DFT results

- KCu3Re6Te3S8 (R3c, rhombohedral): r2SCAN density 7.01 g/cm^3, crystal binding energy relative to isolated atoms 4.74 eV per atom
- ErGa3 (Pm-3m, cubic): r2SCAN with the coupling to phonons Sommerfeld constant γ from r2SCAN 6.94 mJ/(mol K²)
- Gd2Si2O7(110) surface (C2/m, monoclinic): r2SCAN γ_surf 1.1 J/m2
- TaVIr2Ge2(110) surface (I-42d, tetragonal): r2SCAN workfunction 4.5 eV
- Zn3Be2S5(42-3) surface (C2, monoclinic): r2SCAN γ_surf 0.6 J/m2
- GaRh3S6 (P21, monoclinic), wavelength: 248: HSE06 with independent particles absorption coefficient α at λ = 248 nm from the HSE06 band structure 117.32 per μm, ε_∞ (HSE06-IPA) 13.16
- In2Si2O7 (P41212, tetragonal): r2SCAN atomic volume 11 A^3/atom; vs experiment: In2Si2O7 (C2/m): volume = 11.89 Å³/atom (300 K, diffraction)
- TiNb3O6 (R-3, rhombohedral): HSE06 high-frequency dielectric constant 7.38, lowest optical phonon frequency ω_opt(Γ) 146 1/cm, highest Γ-point phonon frequency including LO–TO splitting 790 1/cm
- Ag2Ni3Mn3FePt(AsO4)2(PO4)4 (C2, monoclinic), temperature: 300: Boltzmann equation in r2SCAN+U mode-averaged phonon linewidth normalized by frequency at room temperature in r2SCAN with a Hubbard U correction 3.3 %, proportion of κ_lat due to intermode phonon tunnelling at room temperature (Boltzmann transport, r²SCAN+U) 41.43 %
- K2WMo2ReO12 (R-3m, rhombohedral), spin-orbit: if heavy: the Boltzmann equation for a metal (on r2SCAN's electron-phonon coupling, with PBEsol's spin-orbit correction) ρ_ph(300 K) 16.13 μΩ cm, lowest principal value of ρ_e-ph at room temperature from r2SCAN with any correction for spin-orbit interaction 11.62 μΩ cm, maximum-to-minimum directional resistivity ratio from r2SCAN with any spin-orbit coupling correction 6.16, r2SCAN electron mean free path at room temperature, including any spin-orbit correction 18.1 nm, r2SCAN Drude scattering time τ of electrons at room temperature, including any SOC correction 25.0 fs, 300 K resistivity of 8-nm-wide square nanowires from r2SCAN, corrected for spin-orbit interaction where applicable 29.6 μΩ cm
- Tl3AlSi2Te6 (P-31c, trigonal): r2SCAN+rVV10 density 6.12 g/cm^3, decomposition energy (negative if stable) 48 meV/atom, crystal binding energy relative to isolated atoms 3.24 eV per atom
- MgAl2SiN4 (Cmc21, orthorhombic): DD-RSH-CAM theoretical electronic band gap 6.1 eV
- NaSr3Si4 (Pmm2, orthorhombic): r2SCAN K_0 44 GPa
- Al9Sb5Te6 (Pmm2, orthorhombic): HSE06 theoretical electronic band gap 0.9 eV
- Mg4Ti2O3N3 (P-3m1, trigonal), wavelength: 555, thickness: 200: PBEsol, for the best-conducting or the mean polarisation (remark: above a zero of ε1 at 1.05 eV that is too damped to count) energy of the lowest-lying plasmon mode for the most conducting or the mean polarization 17.21 eV
- Cs2SnP2 (Ibam, orthorhombic): r2SCAN ε_∞ (r2SCAN) 5.26